Computed values

intermetallic Cu2Al3 (space group #164); GGA-PBEsol; atomic volume: 14.5 Å³ per atom
CaCdSi (calcium cadmium silicide) (space group #194); HISS; atomic volume: 23.7 Å³ per atom
KInCl3 (potassium indium chloride) (space group #146), -0.5% biaxial strain in the (0001) plane; GW (G0W0 from HSE06); computed band gap: 4.50 eV
V4CN (space group #164); GGA-PBEsol; bulk resistivity × MFP, basal plane: 10.71 10⁻¹⁶ Ω m²; out-of-plane (c-axis) ρλ product: 10.58 10⁻¹⁶ Ω m²; ν_VRH: 0.266; vL (polycrystal): 8.342 km/s; transverse elastic wave velocity in the polycrystal: 4.712 km/s; Debye temperature derived from elastic moduli: 714.4 K
Ti3SSe5 (space group #156), at 2 GPa; r²SCAN+D3(BJ); D(E) averaged from about 0.2 eV below to about 0.2 eV above EF: 0.242 states/eV per atom
alpha-CdSO4 (space group Pmn21); r²SCAN; lattice constant a: 6.595 Å; b: 4.705 Å; cell length c: 4.734 Å; density: 4.713 g cm⁻³; average nearest-neighbor distance: 1.604 Å [experimental value: a = 6.558, b = 4.698, c = 4.719 Å (diffraction, on the paper's own axes), density = 4.691 g/cm³ (given as specific gravity)]
Ba2Ag5BiS6 (space group C2/m); r²SCAN; S–neighbour distance averaged over the 5 closest atoms: 2.794 Å
half-Heusler RuNbSb (space group #216); r²SCAN; computed direct band gap: 1.765 eV
Ga4HgAs4Se (space group #160); GGA-PBEsol; C44: 30.50 GPa; ν_VRH: 0.271; vL (polycrystal): 4.305 km/s; transverse elastic wave velocity in the polycrystal: 2.413 km/s; Debye temperature derived from elastic moduli: 278.4 K
Mg2ZnO3 (magnesium zinc oxide) (space group #129), -1.5% uniaxial strain along [100]; GGA-PBEsol; min. optical phonon freq. at Γ (imag. as negative): 110.6 cm-1; lattice thermal conductivity at 300 K, averaged over x, y and z: 14.77 W m-1 K-1; κL perpendicular to c at 300 K: 16.96 W m-1 K-1; lattice thermal conductivity κL along c at 300 K: 10.39 W m-1 K-1; average κL at 300 K (isotopically pure): 15.21 W m-1 K-1
AgCNS (space group #160), +0.5% uniaxial strain along [1-100]; GGA-PBEsol; atomic volume: 21.7 Å³ per atom [experimental value: unstrained AgCNS (C2/c): volume = 17.71 Å³/atom (diffraction)]
CdLa3O (cadmium lanthanum oxide) (space group #221), +2% uniaxial strain along [110], other dimensions held; HSE; computed band gap: 0.00 eV